Formula, Symmetry, Case, Functional, Remark, Result, experiment
PbCs2BrCl2I, Imm2, -, PET-OMAD-S (machine-learned potential), doubtful: the cell and its end members may not have kept one structure, alloy formation enthalpy from the I4mm parent compounds Cs2PbBr3I and Cs2PbCl3I 7.144 meV atom⁻¹, -
Zn3V, Fm-3m, -, HSE06 hybrid DFT, -, cell volume per atom 15 Å3/atom, Zn3V (Pm-3m): volume = 14.24 Å³/atom (diffraction)
GaIn3Mg2O8, R-3m, -, HSE06 hybrid DFT, -, calculated lowest direct bandgap 3.633 eV, -
Al3NP2, Imm2, -, B1WC, -, calculated electronic band gap 1.2 eV, -
defect stannite Ga2ZnSe4, -, -, DFT-LDA, -, formation enthalpy -0.6 eV atom⁻¹, -
SnNa2K2O4, C2/m, -, GGA-PBEsol, -, CBM effective mass 0.34 m_e, -
Ti2Ni, I4/mcm, on the lattice of Hf2Ni, r2SCAN meta-GGA, without LO-TO splitting, top zone-centre optical mode 185 cm⁻¹, -
Zr3GeO8, I-42m, +1.5% shear strain between [001] and [110], PET-OMat-S (machine-learned potential), -, E_strain 0.229 meV atom⁻¹; shear stress τ 0.413 GPa, -